Simulation summary

AgGaTe2 (I-42d) by PBEsol (remark: without LO-TO splitting) → top zone-centre optical mode 200 cm-1
wurtzite BP (P63mc), +2% biaxial strain in the (0001) plane by PBEsol (remark: without LO-TO splitting) → top zone-centre optical mode 784 cm-1; vs measured: unstrained BP (zinc blende, F-43m): highest zone-centre phonon 794 cm⁻¹ (300 K, Raman scattering)
TaNbC (P3m1) by AM05+SOC → density of electronic states g(E) within roughly 0.2 eV on either side of the Fermi level 0.296 states/eV per atom, Fermi-surface average of vF 3.146 10⁵ m/s
Ba (Im-3m) by PBEsol → length of lattice vector a 4.878 Å, density 3.929 g/cm3, average distance from each atom to its closest neighbor 4.225 Å, minimum first-shell coordination distance d_min of Ba 4.225 Å, longest Ba bond length in the first coordination shell 4.225 Å; vs measured: a = 5.02 Å (bcc, 298 K), density 3.62 g/cm³ (bcc, 293 K)